Crystal & Symmetry & System & Method & Remark & Calculated band-gap energy [eV] & observed \\
\hline
cubic MgHfPd2 intermetallic & Fm-3m & +3% biaxial strain in the (111) plane & HSE12+SOC & - & 0.00 & - \\
orthorhombic barium palladium germanide (Ba2PdGe) & Amm2 & - & LDA+SOC & - & 0.00 & - \\
orthorhombic Ti3TaNi2 intermetallic & Fmm2 & on the lattice of Zr3TaNi2 & mBEEF & - & 0.00 & - \\
rhombohedral GaAlB3N5 & R3m & at 10 GPa & DFT-HSE06 & - & 3.49 & - \\
rhombohedral stannic sulfide & R-3m & +4.5% uniaxial strain along [1-100] & HSE06+D3(BJ) & - & 1.78 & unstrained SnS2 (CdI2 type, P-3m1): band gap = 2.21 eV (indirect, optical absorption) \\
hexagonal moly disulfide & P-6m2 & - & r2SCAN+rVV10 & - & 1.34 & - \\
monoclinic Sr2Ca4TeSe5 & C2 & +2.25% shear strain between [100] and [010] & DFT-r2SCAN & - & 2.37 & - \\
trigonal Y2SSeH2 & P-3m1 & - & HISS+SOC & - & 3.26 & - \\
orthorhombic Ca4SeTe3 & Cmmm & -3% uniaxial strain along [010] & HSE12s & - & 2.26 & - \\
Sc3Al2N5 & R-3m & +2% biaxial strain in the (0001) plane & evGW0@r2SCAN & - & 1.76 & - \\
trigonal TiTaS3Se & P3m1 & on the lattice of HfTaS3Se & DFT-r2SCAN & - & 0.00 & - \\
Pb3ZnSTe3 & Amm2 & - & DFT-HSE06 & - & 1.19 & - \\
trigonal RbGaAsH & P3m1 & - & DFT-HSE06 & - & 1.73 & - \\
InSiTe3 & P-31m & - & HSE06+D3 & - & 1.04 & - \\
hexagonal strontium monotelluride & P6_3/mmc & +1.2% uniaxial strain along [11-20] & DFT-HSE06 & - & 2.59 & unstrained SrTe (Fm-3m): smallest direct gap = 3.6 eV (optical spectroscopy) \\
trigonal rubidium lithium rhodium bromide (Rb2LiRhBr6) & P-3m1 & +2% uniaxial strain along [11-20] & DD-r2SCANH & - & 4.27 & - \\
monoclinic Rb2ZrCl2Br4 & C2/m & -1% uniaxial strain along [010] & DD-RSH-CAM & - & 5.63 & - \\
monoclinic BiSb3S6 & Cm & - & DFT (LDA) & - & 0.24 & - \\
Ca4Bi6O13 & Amm2 & at 10 GPa & DD-r2SCANH & - & 3.39 & Ca4Bi6O13 (Amm2) at ambient pressure: band gap = 2.82 eV (powder, diffuse reflectance) \\
trigonal BaZnPH & P3m1 & - & DFT-r2SCAN & - & 1.69 & - \\
trigonal CaBiAsO6 & P312 & +1% biaxial strain in the (11-20) plane & RS-DDH & - & 3.97 & - \\
tetragonal Pt3Cd intermetallic & P4/mmm & on the lattice of Pt3Au & DFT-PBEsol & - & 0.00 & - \\
hexagonal titanium(IV) telluride & P6_3mc & +1.5% biaxial strain in the (0001) plane & r2SCAN+D3(BJ) & - & 0.00 & unstrained TiTe2 (P-3m1): band gap = 0 eV (metallic, no gap) \\
rhombohedral B2PSb & R3m & - & DFT-HSE06 & - & 0.85 & - \\
monoclinic RbAgSb2S4 & C2 & - & r2SCANh+SOC & - & 1.86 & - \\
cubic yttrium aluminum carbide (Y6Al2C) & Fm-3m & on the lattice of Y6Al2O & HSEsol & - & 0.00 & - \\
Pb3Sn2SeTe4 & I4mm & -1.2% uniaxial strain along [100] & r2SCAN+rVV10 & doubtful: the gap is so narrow that the bands may be crossed or inverted & 0.14 & - \\
cubic RhCo7 intermetallic & Fm-3m & on the lattice of RhCu7 & DFT-HSE06 & - & 0.00 & - \\
rock-salt cadmium(II) selenide & - & at 0.5 GPa & DFT-HSE06 & doubtful & 0.38 & CdSe (phase not stated) at ambient pressure: band gap = 1.74 eV (direct, approximate) \\
MgCd3Te4 & C2/m & - & DFT-HSE06 & doubtful: the cells may differ in a second way, such as a distortion that only some of them made, so their differences needn't come from the stated change & 0.35 & - \\
orthorhombic Zr3Al intermetallic & Pmmn & on the lattice of Zr3Sn & HSEsol & - & 0.00 & unstrained Zr3Al (Pm-3m): band gap = 0 eV (a metal, no gap) \\
monoclinic indium gallium aluminum nitride (InGaAl2N4) & C2/m & at 7.5 GPa & GW (G0W0@HSE06) & - & 3.94 & - \\